{"compound": "FePt6Ni", "space_group": "P4/mmm, no. 123", "method": "DFT-r2SCAN", "electronic density of states near the Fermi level (within about 0.4 eV) [states/eV per atom]": 1.220, "maximum site-projected spin moment [μB]": 3.488}
{"compound": "β-Li3TaO4", "space_group": "C2/c, no. 15", "system": "uniaxial [100] strain of -2%", "method": "DFT-HSE06", "V/N [Å³ per atom]": 9.3, "observed": "unstrained Li3TaO4 (C2/c): volume 9.43 Å³/atom (293 K, diffraction)"}
{"compound": "Au3Mg", "space_group": "I4/mmm", "method": "r2SCAN+SOC", "electronic density of states near the Fermi level (within about 0.2 eV) [states/eV per atom]": 0.293, "average Fermi velocity [10⁵ m/s]": 11.29}
{"compound": "K2NiF4-type Ba2ZrO4", "system": "uniaxial [001] strain of +1%", "method": "DFT-HSE06", "V/N [Å³ per atom]": 16.9, "observed": "unstrained Ba2ZrO4 (I4/mmm): volume 17.16 Å³/atom (diffraction)"}
{"compound": "CoNi3Al2", "space_group": "Pmmm", "system": "spins 120° spiral", "method": "AM05", "theoretical band gap [eV]": 0.00}
{"compound": "AgF2", "space_group": "Immm, no. 71", "system": "+3% (010) biaxial strain", "method": "r2SCAN+D3(BJ)", "remark": "doubtful", "b [Å]": 4.246, "lattice strain perpendicular to the (010) planes [%]": -4.417}
{"compound": "PtPdRu6Si4", "space_group": "Pm, no. 6", "method": "DFT-r2SCAN", "electronic density of states near the Fermi level (within about 0.4 eV) [states/eV per atom]": 0.689}
{"compound": "Sr2VNbO6", "space_group": "C2/m", "system": "spins alternating (001) planes", "method": "DFT-PBEsol", "magnetization M [Bohr magnetons per atom]": 0.00}
{"compound": "V3Ag", "space_group": "Pm-3m, no. 221", "method": "PET-OMAD-S (machine-learned potential)", "remark": "without LO-TO splitting", "ω_max(Γ) [cm^-1]": 279}
{"compound": "CuIn3As2S2", "space_group": "P-4m2", "method": "DFT-r2SCAN", "formation energy from the elements [eV/atom]": -0.49}
{"compound": "Cs3NbO4", "space_group": "Imm2, no. 44", "method": "DFT-HSE06", "remark": "doubtful", "reciprocal of the direction-averaged inverse hole effective mass [m_0]": 5.143}
{"compound": "Cs3ErV2O8", "space_group": "P-3m1, no. 164", "method": "DFT-r2SCAN", "magnetization M [Bohr magnetons per atom]": 0.21}
{"compound": "CuSn2Sb3", "space_group": "Cc, no. 9", "system": "external pressure of 2 GPa", "method": "N12", "electronic density of states near the Fermi level (within about 0.4 eV) [states/eV per atom]": 0.148}
{"compound": "Sr3NbN3", "space_group": "Cmcm", "system": "on the lattice of Ca3NbN3", "method": "PET-OMat-S (machine-learned potential)", "incompressibility [GPa]": 123}
{"compound": "ordered In0.2Sc0.8N", "space_group": "I4/m, no. 87", "system": "+1.5% (001) biaxial strain", "method": "LAK", "V/N [Å³ per atom]": 12.2}
{"compound": "AlAuB4", "space_group": "P6/mmm, no. 191", "method": "DFT-r2SCAN", "electronic density of states near the Fermi level (within about 0.2 eV) [states/eV per atom]": 0.146}
{"compound": "AgAlTe2", "space_group": "I-42d, no. 122", "system": "+3% (100) biaxial strain", "method": "r2SCAN-L", "theoretical lowest direct band-gap energy E_dir [eV]": 1.433, "observed": "unstrained AgAlTe2 (I-42d): band gap 2.27 eV (300 K, room-temperature measurement quoted from Tell et al.)"}
{"compound": "C10H5Cl2NO2", "space_group": "P-1, no. 2", "system": "external pressure of 1 GPa", "method": "r2SCAN+D3(BJ)", "theoretical lowest direct band-gap energy E_dir [eV]": 2.896}
{"compound": "N-Nb2O5", "system": "-2.4% (001) biaxial strain", "method": "PET-OMat-S (machine-learned potential)", "V/N [Å³ per atom]": 14.3, "observed": "unstrained Nb2O5 (C2/c): volume 11.91 Å³/atom (diffraction)"}
{"compound": "Li5HF4", "space_group": "C2/m, no. 12", "method": "DFT-PBEsol", "V/N [Å³ per atom]": 8.1}
{"compound": "V4W5", "space_group": "C2/m, no. 12", "method": "SOGGA11", "electronic density of states near the Fermi level (within about 0.2 eV) [states/eV per atom]": 0.704}
{"compound": "CaIrO3-type Fe2O3", "method": "DFT (LDA)", "electronic density of states near the Fermi level (within about 0.2 eV) [states/eV per atom]": 1.224, "spin polarisation in the vicinity of the Fermi level [%]": -47.51, "maximum site-projected spin moment [μB]": 3.627, "observed": "Fe2O3 (hematite, R-3c): ordered moment 4.9 μB (for Fe, bulk)"}
{"compound": "Ag2TeI6", "space_group": "R-3", "method": "DFT (LDA)", "V/N [Å³ per atom]": 32.4}
{"compound": "HgGeBi2", "space_group": "I-42d, no. 122", "system": "uniaxial ε_[110] = +1.6%, ε⊥ = 0", "method": "DFT-PBEsol", "electronic density of states near the Fermi level (within about 0.2 eV) [states/eV per atom]": 0.197, "total energy per atom referenced to zero strain [meV per atom]": 1.571, "tension-positive uniaxial stress [GPa]": 0.974}